Calculated properties

Task: estimate the LDA result for Zr3TeS5 (space group P31m).
Answer: calculated min. direct gap 0.948 eV

Q: What does r²SCAN give for GeSiCSn (space group I212121) (+2% uniaxial strain along [010])?
A: The calculated min. direct gap is 1.089 eV.

Task: estimate the LAK result for Sn2ZrS4Se2 (space group Cm) (+2.4% [010] uniaxial strain, lateral dimensions fixed).
Answer: calculated min. direct gap 1.580 eV

Task: estimate the DD-RSH-CAM result for CsCaBi (space group P4/nmm) (at 3 GPa).
Answer: calculated min. direct gap 2.365 eV

Task: estimate the DD-r²SCANH result for ThOF2 (space group Pmmn).
Answer: calculated min. direct gap 7.628 eV

Q: What does r²SCAN give for HfPbO3 (space group Amm2) (in the unit cell of PbTiO3)?
A: The calculated min. direct gap is 3.238 eV.
When unstrained HfPbO3 (perovskite, Pbam) is measured, the band gap is 3.4 eV (optical measurement).

Task: estimate the ωB97X result for C26H28N4O2 (space group P21/c) (at 0.5 GPa).
Answer: calculated min. direct gap 6.892 eV

Q: What does r²SCAN+rVV10 give for Mo2Se3Te (space group R3m)?
A: The calculated min. direct gap is 1.062 eV.
Experimentally, Mo2Se3Te (alloy, P63/mmc) has an optical gap of 1.42 eV (1 layer, photoluminescence peak).

Q: What does TASK give for Be8CoIrAl2 (space group P-4m2)?
A: The calculated min. direct gap is 0.748 eV.

Task: estimate the HSE06+D3 result for C10H6S2 (space group P-1).
Answer: calculated min. direct gap 3.372 eV

Task: estimate the CAM-B3LYP result for WSr3S6 (space group C2/m).
Answer: calculated min. direct gap 3.701 eV and median photon energy of the optical transitions 7.200 eV

Task: estimate the r²SCAN+rVV10 result for CS2 (space group Cmce) (at 1 GPa).
Answer: calculated min. direct gap 2.876 eV

Q: What does LAK give for TaLiO3 (space group Fd-3m)?
A: The calculated min. direct gap is 3.489 eV.
Experiment gives TaLiO3 (R3c) a smallest direct gap of 4.9 eV (298 K).

Task: estimate the HSE06 result for In2Al5As6Sb (space group R3m) (+1.5% uniaxial strain along [1-100]).
Answer: calculated min. direct gap 0.301 eV

Q: What does GW (G₀W₀@r²SCAN) give for SnZnNa2Se4 (space group I-42m)?
A: The calculated min. direct gap is 3.061 eV.

Task: estimate the HSE06 result for PbZrBaO5 (space group C2/c) (-0.5% (100) biaxial strain).
Answer: calculated min. direct gap 2.846 eV, strain energy 0.748 meV/atom and mean in-plane stress (negative in compression) -1.082 GPa

Task: estimate the HSE06 result for Na2CeN2 (space group P-3m1).
Answer: calculated min. direct gap 2.891 eV

Q: What does HSE03 give for orthorhombic CHN (space group Imm2)?
A: The calculated min. direct gap is 8.282 eV and the directionally averaged hole effective mass (harmonic mean) is 2.903 m0.

Task: estimate the HSE06 result for zinc-blende CdS (space group F-43m) ([110] axis strained uniaxially by +2%).
Answer: calculated min. direct gap 2.030 eV, strain energy 1.654 meV/atom and σ (uniaxial, tension positive) 1.043 GPa
Measurements on unstrained CdS (sphalerite, F-43m) find a band gap of 2.42 eV (298 K).

Task: estimate the MS1 result for Al5In2P5As2 (space group R3m).
Answer: calculated min. direct gap 2.135 eV

Task: estimate the r²SCAN+D3(BJ)-ATM result for GaZnAsS (space group R3m) (+1.6% (0001) biaxial strain).
Answer: calculated min. direct gap 1.502 eV

Q: What does PBEsol give for Bi2MgO4 (space group C2/m) (P = 4.5 GPa)?
A: The calculated min. direct gap is 2.070 eV.

Task: estimate the PBEsol result for UCs2Se4 (space group I4/mmm).
Answer: calculated min. direct gap 0.325 eV

Q: What does HSE06 give for zircon-type VYO4?
A: The calculated min. direct gap is 4.449 eV.
Experiment gives it a band gap of 3.7 eV (host lattice of activated phosphor).

Task: estimate the LAK result for HfCdSi2O7 (space group C2).
Answer: calculated min. direct gap 4.495 eV

Q: What does DD-RSH-CAM give for Ti3Al4O12 (space group R-3)?
A: The calculated min. direct gap is 5.718 eV.

Task: estimate the HSE06+D3(BJ) result for ZrTeBrI (space group R3m).
Answer: calculated min. direct gap 1.141 eV and directionally averaged hole effective mass (harmonic mean) 0.697 m0

Task: estimate the TPSSh result for ZnCdGe2As4 (space group I-4).
Answer: calculated min. direct gap 0.572 eV

Q: What does B1WC give for MoSiGe (space group P3_212) (+1.5% (11-20) biaxial strain)?
A: The calculated min. direct gap is 1.106 eV.

Q: What does PBEsol give for wadsleyite (Mg2SiO4) (space group Imma)?
A: The calculated min. direct gap is 4.604 eV.
Measurements on Mg2SiO4 (forsterite, Pnma) find an optical gap of 7.5 eV (single crystal, onset of absorption, possibly excitonic, band gap may be higher, optical transmission).

Q: What does r²SCAN give for tetragonal PbCsBr3 ([100] axis strained uniaxially by -1%)?
A: The calculated min. direct gap is 2.206 eV.

Task: estimate the B3LYP result for Hg6S5Te (space group R3).
Answer: calculated min. direct gap 0.467 eV